At the DFT-r2SCAN level, Ga3CuP2Se2 [P-4m2] shows a formation energy per atom of -0.5 eV/atom.

At the DFT-HSE06 level, PdCu2Br4 [P4/mcc] shows a theoretical minimum vertical gap between the valence and conduction bands of 1.01 eV.

At the DFT-PBE level, Cu3Au-type Ir3Sc shows a bulk elastic modulus of 246 GPa.

At the r²SCAN+rVV10 level, CuTlCs2F6 [Cmmm] shows a density ρ of 6.03 g/cc and a cohesion energy of 3.78 eV/atom.

According to r²SCAN+rVV10, CdSrSb2 [Imm2] has a density ρ of 6.24 g/cc, an E_hull (compound itself excluded from the hull) of 4 meV per atom and a cohesion energy of 2.92 eV/atom.

According to r²SCAN+rVV10, PtCu2Cl6 [C2/m] has a volume of 23 Å^3/atom.

According to DFT-r2SCAN, Hg2K [Fmmm] has a volume of 32 Å^3/atom. Experiment gives Hg2K (Imma) a volume of 30.55 Å³/atom (diffraction).

At the PBE force theorem level, KTlCr2Se4 [P2/m] (transition: Curie) shows a paramagnetic Curie temperature θ_p (force theorem) of 231 K, a magnon bandwidth from the magnetic force theorem of 62 meV and a force-theorem spin wave stiffness coefficient of 109 meV Å².

At the DFT-r2SCAN level, Sc2RuCu [Fm-3m] shows a theoretical band gap E_g of 0.0 eV.

According to r²SCAN+U+rVV10, VTl4Br6 [Im-3m] has a density ρ of 5.66 g/cc and an E_hull (compound itself excluded from the hull) of 80 meV per atom.

According to r²SCAN with independent particles and G0W0's gap, Sr2GeP4 [I-42d] (gap: G0W0, wavelength: 808, thickness: 500) has a polarization-dependent absorption edge shift of 0.43 eV, an optical absorption coefficient α at 808 nm of 0.61 per μm, a photovoltaic efficiency limit for an absorber thickness of 500 nm of 24.2 % and a high-frequency dielectric constant ε_∞ in the independent-particle approximation of 8.44.

At the DFT-r2SCAN level, orthorhombic dicobalt phosphide shows a volume of 11 Å^3/atom. Experiment gives it a volume of 10.92 Å³/atom (diffraction).

According to DFT-PBE, SrCrO4 (strontium chromate) [I41/amd] has a formation energy per atom of -2.4 eV/atom. Experimentally, SrCrO4 (monoclinic, P21/c) has a formation enthalpy of -1435 kJ/mol.

According to DFT-PBE, CrGaSe3 [C2/m] has a formation energy per atom of -0.5 eV/atom.

According to r²SCAN+rVV10, PdK2BrF3 [Pmc21] has a density ρ of 3.92 g/cc, an E_hull (compound itself excluded from the hull) of 7 meV per atom and a cohesion energy of 3.62 eV/atom.

At the DFT-PBE level, ordered MnBr0.5Cl1.5 [P-3m1] shows a volume of 23 Å^3/atom.